Task: estimate the PET-OMat-S (machine-learned potential) result for Co₄V₄N [Imm2, orthorhombic] (-3% uniaxial strain along [010], other dimensions held).
Answer: E_strained − E_unstrained 9.478 meV/atom and uniaxial stress (tension positive) -9.559 GPa

Q: What does rev-vdW-DF2 give for SnPbTe₃ [R3m, rhombohedral]?
A: The volume per atom is 32.8 Å³/atom.

Task: estimate the PBE+D3(BJ) result for PdSO [R3m, rhombohedral].
Answer: lowest zone-center optical phonon frequency (negative if imaginary) 322.1 1/cm

Q: What does PBE+D3(BJ) give for NbPtS4 [P2/m]?
A: The volume per atom is 18.8 Å³/atom.

Task: estimate the DFT-PBE result for ordered Ba₀.₅Sr₀.₅Hf₀.₅Ti₀.₅O₃ [F4̄3m, cubic].
Answer: heat of formation -3.20 eV atom⁻¹

Q: What does optB86b-vdW+U give for CdMn3Se4 [P3m1] (+2.4% biaxial strain in the (0001) plane, other dimensions held)?
A: The maximum site-projected spin moment is 4.613 μ_B.

Q: What does DFT-PBEsol give for ordered InP₀.₇₅Sb₀.₂₅ [R3m, rhombohedral] (remark: without LO-TO splitting)?
A: The highest optical phonon frequency at Γ is 314 1/cm.

Q: What does AM05 give for NiMnO₂ [I4₁/amd, tetragonal]?
A: The DOS near E_F (about ±0.2 eV) is 0.671 states/eV per atom, the spin polarization near the Fermi level is 0.83 % and the maximum site-projected spin moment is 4.127 μ_B.

Q: What does PET-MAD-S 1.6 (machine-learned potential) give for 4H-Ge [P63/mmc] (started as P63/mmc)?
A: The elastic stiffness constant C44 is 30.53 GPa, the Poisson's ratio (Hill) is 0.246, the Vickers hardness (empirical model) is 5.512 GPa, the longitudinal sound velocity v_l (polycrystalline) is 4.546 km/s, the S-wave velocity of the polycrystalline material is 2.639 km/s and the Debye temperature derived from elastic moduli is 306.5 K.
Experiment gives Ge (Fd-3m) a Poisson's ratio of 0.28, a Knoop hardness of 7.65 GPa, a longitudinal speed of sound of 5.41 km/s and a transverse speed of sound of 3.26 km/s. Experiment gives Ge (phase not stated) a Debye temperature of 374 K (low-temperature value).

Task: estimate the DFT-PBEsol result for Ga₂CoFe [P4/mmm, tetragonal] (-1.2% uniaxial strain along [110]).
Answer: a-axis length 2.828 Å, c-axis lattice parameter 5.728 Å, ρ_calc 9.214 g/cm^3, ⟨d_NN⟩ 2.448 Å, smallest first-neighbour distance of iron 2.447 Å and longest Fe bond length in the first coordination shell 2.467 Å

Q: What does DFT-r2SCAN give for ordered Sc₀.₆Al₀.₂Ga₀.₂N [Imm2, orthorhombic] (+2.25% biaxial strain in the (010) plane)?
A: The E_strained − E_unstrained is 13.80 meV/atom and the average of the two in-plane principal stresses (tension taken as positive) is 8.949 GPa.

Q: What does SevenNet-l3i5+D3(BJ) (machine-learned potential) give for ScSbSe₂Te [R3m, rhombohedral]?
A: The lowest zone-center optical phonon frequency (negative if imaginary) is 55.42 1/cm.

Q: What does revPBE give for VSiC₂ [P6₃mc, hexagonal] (on the lattice of WSiC2)?
A: The DOS near E_F (about ±0.2 eV) is 0.547 states/eV per atom.

Q: What does rigid-ion Morse (force field) give for rock-salt ZnO (+0.5% biaxial strain in the (001) plane) (remark: without LO-TO splitting)?
A: The highest optical phonon frequency at Γ is 347 1/cm.
Measurements on unstrained ZnO (P63mc) find a highest zone-centre phonon of 551.7 cm⁻¹ (single crystal, 10 K, inelastic neutron scattering).

Task: estimate the DFT-PBEsol result for KLaZrO4 [P4/nmm] (remark: without LO-TO splitting).
Answer: highest optical phonon frequency at Γ 754 1/cm

Task: estimate the DFT-PBEsol result for SnGe4SiN8 [Pm] (-2.4% uniaxial strain along [100]).
Answer: longest Ge bond length in the first coordination shell 1.894 Å and strain averaged over the two transverse directions 0.623 %